formula, symmetry, case, functional, remark, result, experiment
Sn3MgO4, P4mm, -, HSE06@PBE, -, theoretical Eg (direct) 1.756 eV, -
Tl2SiF6, "Fm-3m, no. 225", -, PBE0@PBE, -, theoretical Eg (direct) 6.752 eV, -
CuIr, "R-3m, no. 166", -, LAK, -, average volume per atom 13.6 Å^3/atom, -
Li3As, P63/mmc, on the lattice of Li3Sb, PBEsol, doubtful, direction-averaged optical dielectric constant 8.110, -
ordered Cd0.25Zn0.75S, "P-43m, no. 215", -, SevenNet-0 (machine-learned potential), -, shear modulus (VRH average) 26.10 GPa; Young's modulus (Voigt–Reuss–Hill average) 69.24 GPa; single-crystal elastic constant C11 88.22 GPa; single-crystal elastic constant C12 55.48 GPa; single-crystal elastic constant C44 35.69 GPa, -
Pb3SnS4, "Cmmm, no. 65", pressurized to 4 GPa, CHGNet 0.3.0 (machine-learned potential), without LO-TO splitting, highest phonon wavenumber at q = 0 (without LO–TO splitting) 217 cm-1, -
Sr2TaSnO6, P4/mmm, -, MACE-MPA-0 (machine-learned potential), -, single-crystal elastic constant C44 55.26 GPa, -
BaI2, "P-3m1, no. 164", -, r2SCAN+D3(BJ), -, average volume per atom 51.8 Å^3/atom, BaI2 (Pnma): volume = 42.18 Å³/atom (diffraction)
NbCrSe4, -, isolated sheet, HSE06, "doubtful: the run may have ended in a false, metastable or unconverged electronic or spin state", magnetic moment per atom 0.48 Bohr magnetons per atom, -
ordered Mg0.2Zn0.8S0.8Se0.2, "R3m, no. 160", uniaxial strain ε = +1.5% along [0001], PBEsol, doubtful: the cell isn't fully relaxed, average volume per atom 20.9 Å^3/atom, -
CrWTaN3, "P3m1, no. 156", -, r²SCAN, -, D(E) averaged from about 0.2 eV below to about 0.2 eV above EF 0.413 states/eV per atom; maximum local spin moment 2.063 μ_B, -
ZrTiGe2, Pmmn, -, MACE-MPA-0 (machine-learned potential), -, average volume per atom 17.7 Å^3/atom, -
ordered Mg0.5Zn0.5O, "P3m1, no. 156", -, PET-OMAD-S (machine-learned potential), -, average volume per atom 11.9 Å^3/atom, -
ordered Hf0.5Zr0.25Ti0.25O2, "Pm, no. 6", +4.5% equibiaxial strain in (010), PBE, -, theoretical bandgap 2.82 eV, -
W3Ta2C2N3, "P3m1, no. 156", +1% equibiaxial strain in (0001), PBEsol, -, a-axis lattice constant 2.937 Å; unit-cell edge length c 14.16 Å; density 15.37 g/cm³; mean nearest-neighbour (NN) spacing 2.196 Å; minimum first-shell coordination distance d_min of N 2.184 Å; distance from N to its farthest first-shell neighbor 2.255 Å, -
Pt2P, "Fm-3m, no. 225", -, LDA, -, enthalpy of formation -0.23 eV per atom, -
ordered Ba0.5Ca0.5TiO3, "Imm2, no. 44", -, RPBE, doubtful: it includes the strain energy of another functional's geometry, enthalpy of formation -3.03 eV per atom, -
SC16 GaAs, -, "biaxially strained by +3% in the (111) plane, cell otherwise fixed", LDA, -, mean nearest-neighbour (NN) spacing 2.436 Å; minimum first-shell coordination distance d_min of As 2.428 Å; distance from As to its farthest first-shell neighbor 2.551 Å, -
CuAu-ordered GaP0.5As0.5, -, "biaxially strained by -3% in the (001) plane, cell otherwise fixed", GW (G0W0 from LDA), -, theoretical Eg (direct) 1.855 eV, "GaP0.5As0.5 (alloy, F-43m): smallest direct gap = 2.04 eV (polycrystal, 1e+17 carriers per cm³, 300 K, electroreflectance)"
In10Rh2ZrCa, "Pmmm, no. 47", uniaxial strain ε = -1.2% along [001], PBE, -, a-axis lattice constant 4.662 Å; b-axis length 7.461 Å; unit-cell edge length c 9.214 Å; density 7.696 g/cm³; mean nearest-neighbour (NN) spacing 2.880 Å; minimum first-shell coordination distance d_min of Rh 2.742 Å, -
NbGaO4, "P21/c, no. 14", lattice fixed to that of AlNbO4, HSE06@PBE, -, theoretical bandgap 3.79 eV, -
BeCd3S3Se, "R3m, no. 160", +4.5% shear deformation between [1-100] and [11-20], HSE06@PBE, -, theoretical Eg (direct) 2.315 eV, -
Re3WS3Se5, "Pm, no. 6", -, r2SCAN+rVV10, doubtful: it includes the strain energy of another functional's geometry, enthalpy of formation -0.40 eV per atom, -
double perovskite OsZnBa2O6, -, -, r²SCAN, -, D(E) averaged from about 0.2 eV below to about 0.2 eV above EF 0.460 states/eV per atom; DOS spin polarization near EF 100 %; maximum local spin moment 1.381 μ_B, -
TaNiGe2, I4/mmm, -, PBEsol, -, density 10.97 g/cm³; mean nearest-neighbour (NN) spacing 2.652 Å; a-axis lattice constant 3.751 Å; unit-cell edge length c 8.281 Å; average nearest-neighbor distance at the 12-coordinate Ge site 2.746 Å, -
PtHfS2Se2, "Pm, no. 6", -, PBE+D3(BJ), -, theoretical bandgap 0.40 eV, -
RuPtS4, Cmmm, -, PBEsol, -, density 6.711 g/cm³; mean nearest-neighbour (NN) spacing 2.316 Å; a-axis lattice constant 7.496 Å; b-axis length 7.551 Å; unit-cell edge length c 3.710 Å; average nearest-neighbor distance at the 6-coordinate Pt site 2.359 Å, -
quartz (SiO2), "P3221, no. 154", uniaxial strain ε = +1% along [11-20], non-SCC DFTB (tight binding), -, ΔE vs. the undeformed cell 0.241 meV atom⁻¹; stress along the uniaxial loading direction (positive for tension) 0.632 GPa, -
ZrAl2SrO6, "R32, no. 155", -, LDA, -, theoretical bandgap 3.55 eV, -
MoSeTe, -, isolated sheet, HSE06, doubtful, ionization potential 5.89 eV, -
ScBi2SbTe6, -, isolated sheet, PBE, doubtful, ionization potential 4.97 eV, -
Al2Fe2BaO7, "C2/c, no. 15", -, r²SCAN, -, maximum local spin moment 3.940 μ_B, -